SevenNet-l3i5 (machine-learned potential) run on MgHgZnCdTe₄ in Cm, monoclinic, -2% equibiaxial strain in (010) finished: volume = 34 Å³/atom
evGW0@r2SCAN run on GaO (gallium oxide) in Immm, orthorhombic finished: calculated band gap = 3.7 eV
PET-MAD-S 1.6 (machine-learned potential) run on intermetallic Ta₃V₂W in Cmmm, orthorhombic finished: lowest optical phonon at the zone centre (negative if imaginary) = 88.85 cm⁻¹
HSEsol run on Au₂As (gold arsenide) in Immm, orthorhombic finished: calculated band gap = 0.0 eV
DFT-LDA run on SrO (strontium oxide) in P6₃/mmc, hexagonal, starting from the wurtzite structure finished: formation energy = -3.0 eV/atom [measured: SrO (NaCl type, Fm-3m): formation enthalpy = -592 kJ/mol (298 K)]
PET-MAD-S 1.6 (machine-learned potential) run on hexagonal diamond Si in P6₃/mmc, hexagonal finished: volume = 20 Å³/atom [measured: Si (Fd-3m): volume = 20.02 Å³/atom (298 K, diffraction)]
DFT (r2SCAN) run on Ba₃NiO₄ (barium nickel oxide) in R-3c, rhombohedral, under uniaxial strain of +2.4% in the [11-20] direction finished: lattice constant a = 7.823 Å, lattice constant c = 16.57 Å, density = 5.971 g/cm³, mean distance to the nearest neighbour = 2.271 Å, shortest distance from Ni to its first shell of neighbours = 1.817 Å, longest distance from Ni to its first shell of neighbours = 1.825 Å
hybrid DFT (HSE06) run on VTe₂ (vanadium telluride) in P-6m2, hexagonal, -1% equibiaxial strain in (0001) finished: largest spin moment on one atom = 1.434 μB
DFT (PBEsol) run on Na₂Cd₂SSe₂ in C2/m, monoclinic finished: transverse speed of sound in a polycrystal = 1.669 km/s, elastic Debye temperature = 186.9 K
AM05 run on Li₂O (lithium oxide) in Pnma, orthorhombic, +1.2% equibiaxial strain in (001) finished: calculated smallest direct gap = 5.661 eV
DFT (PBEsol) run on Sc4ZrN4 in I4/m finished: elastic constant C33 = 352.7 GPa, elastic constant C44 = 122.6 GPa, Poisson's ratio (Hill average) = 0.212, longitudinal speed of sound in a polycrystal = 8.542 km/s, transverse speed of sound in a polycrystal = 5.162 km/s, elastic Debye temperature = 729.3 K
DFT-LDA run on ZnPbTe₂ (zinc lead telluride) in P-4m2, tetragonal finished: highest zone-centre vibration of the computed cell = 164.8 cm⁻¹
DFT (r2SCAN) run on HfTaSi2 in P4/mmm finished: volume = 16 Å³/atom
DFT (r2SCAN) run on intermetallic MnCo₂Sn₃ in Cmmm, orthorhombic finished: lattice constant a = 5.512 Å, lattice constant b = 8.849 Å, lattice constant c = 4.363 Å, density = 8.255 g/cm³, mean distance to the nearest neighbour = 2.622 Å
DFT (PBEsol) run on intermetallic HfFe₂Pd₉ in P-3m1, trigonal (remark: not the ground state) finished: formation energy = -0.3 eV/atom
DFT-LDA run on Sr2SeH2 in I4/mmm finished: volume = 19 Å³/atom